Compound, Symmetry, Case, Theory, Remark, Result, experiment
L12 NiPt3, -, shear strain of +2.25% between the [110] and [001] directions, HSE, without LO-TO splitting, highest Γ-point phonon frequency 217 cm-1, -
orthorhombic ZrMg2O4, "Pbam, orthorhombic", -, HSE06+BSE, -, EB of the lowest-lying direct exciton 0.745 eV; lowest optically allowed excitonic transition energy 4.841 eV; refractive index at 589 nm including excitonic effects 1.976, -
cubic ZnBa2TeO6, "Fm-3m, cubic", -, GGA-PBEsol, -, highest Γ-point phonon frequency of the simulation cell 679.7 cm-1, -
rhombohedral Au3Rb2CsAs2, "R-3m, rhombohedral", -, HSE, doubtful, average electron effective mass 0.34 m_e, -
trigonal TlLiGeF6, "P312, trigonal", -, LC-ωPBE, -, wavenumber of the lowest-lying optical phonon at the Brillouin zone centre (negative if imaginary) 44.57 cm-1, -
tetragonal Mg2STe, "I-42d, tetragonal", -, r²SCAN, -, bulk modulus K 48 GPa, -
trigonal ZnHgMg2S4, "P3m1, trigonal", at 4 GPa, WC, -, volume per atom 21.2 A^3/atom, -
tetragonal HfSiO4, "I41/amd, tetragonal", at 10 GPa, r²SCAN, -, unit-cell edge length a 6.464 Å; unit cell dimension c 5.909 Å; mass density 7.279 g/cc; average nearest-neighbour interatomic distance 1.685 Å; minimum first-shell coordination distance d_min of O 1.608 Å; maximum first-shell bond length around oxygen 1.608 Å, "HfSiO4 (tetragonal, I41/amd) at ambient pressure: density 7 g/cm³ (298 K); HfSiO4 (zircon-type tetragonal, I41/amd): a = 6.571, c = 5.972 Å (ceramic, 300 K, X-ray diffraction)"